InGa2N3 (Imm2) by hybrid DFT (HSE06) → calculated direct gap Eg^dir 1.86 eV, calculated energy gap including spin-orbit interaction 1.86 eV
Ca₂HgAs₂ (Cmc2₁) by hybrid DFT (HSE06) → calculated direct gap Eg^dir 0.88 eV, D_calc 5.61 g/cm³, E_hull (compound itself excluded from the hull) -7 meV atom⁻¹
BeAl₂Se₄ (Pnma) by hybrid DFT (HSE06) → calculated direct gap Eg^dir 2.67 eV
ordered GeSe₀.₅S₀.₅ (Pmc2₁) by hybrid DFT (HSE06) → calculated direct gap Eg^dir 1.61 eV [measured: GeSe0.5S0.5 (alloy, Pnma): smallest direct gap 1.38 eV (polarised absorption and photoreflectance)]